calcium copper tungsten oxide CaCuW2O8 in P-1, no. 2 by r²SCAN -> volume 12.6 Å^3/atom
Ba-Au-Zn-In compound Ba3Au4Zn2In2 in P-3m1, no. 164 by r²SCAN -> volume 28.5 Å^3/atom
strontium thorium vanadium oxide SrThV2O8 in I-4m2, no. 119 by r²SCAN -> volume 14.8 Å^3/atom
vanadium ruthenium aluminum boride V2Ru5AlB2 in P4/mbm, no. 127 by r²SCAN -> volume 12.0 Å^3/atom
lanthanum silver silicide La3Ag7Si4 in C2/m, no. 12 by r²SCAN -> volume 20.6 Å^3/atom
bismuth antimonide BiSb in P2/m, no. 10 by r2SCAN+rVV10 -> volume 33.5 Å^3/atom
Ca-Mg-Cu compound Ca12MgCu6 in Im-3, no. 204 by r²SCAN -> volume 29.6 Å^3/atom
Cu5Si2Te7 in C2, no. 5 by r2SCAN+rVV10 -> volume 25.4 Å^3/atom
C7H7Cl2NO2S in P-1, no. 2 by r2SCAN+rVV10 -> volume 11.1 Å^3/atom [experiment: volume = 11.86 Å³/atom (299 K, diffraction)]
niobium selenide NbSe3 in P21/m, no. 11 by r2SCAN+rVV10 -> volume 21.9 Å^3/atom
strontium calcium titanium oxide SrCa2Ti2O7 in P42/mnm, no. 136 by r²SCAN -> volume 12.2 Å^3/atom
rubidium yttrium uranium selenide Rb2YUSe4 in P2/m, no. 10 by r2SCAN+rVV10 -> volume 31.2 Å^3/atom
ScCoBC in P4/nmm by r²SCAN -> volume 10.7 Å^3/atom
C9H10N4O2S in P-1, no. 2 by r2SCAN+rVV10 -> volume 9.4 Å^3/atom
AuY6Se2S3 in C2/m, no. 12 by r²SCAN -> volume 22.9 Å^3/atom
KHS2O7 in P21/c, no. 14 by r²SCAN -> volume 13.7 Å^3/atom